First-principles data

SnSb7 (#148) by r2SCAN -> average volume per atom 30.2 Å^3/atom
In2AlAsSb2 (Imm2), -3% biaxial strain in the (001) plane by PBE -> average volume per atom 30.9 Å^3/atom
Hf8C5 (R-3m), +2% biaxial strain in the (0001) plane by PBEsol -> average volume per atom 15.4 Å^3/atom
Fe2CaP2 (#139) by PBE -> average volume per atom 14.6 Å^3/atom; vs measured: volume 14.84 Å³/atom (diffraction)
CoZnO2 (R-3m), started as C2/m by PBE -> average volume per atom 9.9 Å^3/atom
SnTi2PbO6 (#225) by PET-OMat-S (machine-learned potential) -> average volume per atom 12.4 Å^3/atom
AlPtMo6 (#200), under biaxial strain of +0.8% in the (110) plane by PET-OMat-S (machine-learned potential) -> average volume per atom 15.7 Å^3/atom
RuCuBaAs2 (#119), under uniaxial strain of +2% in the [001] direction by r2SCAN -> average volume per atom 21.5 Å^3/atom
Sn4GeSi3 (#25) by GFN1-xTB (tight binding) -> average volume per atom 27.5 Å^3/atom
spinel Ni2CoS4 (#227), under biaxial strain of +2.4% in the (001) plane by r2SCAN -> average volume per atom 14.9 Å^3/atom
TiZrMn2O6 (#146) by MACE-MPA-0 (machine-learned potential) -> average volume per atom 12.2 Å^3/atom
Ga2AsBi (#115) by PBE+D3(BJ) -> average volume per atom 27.3 Å^3/atom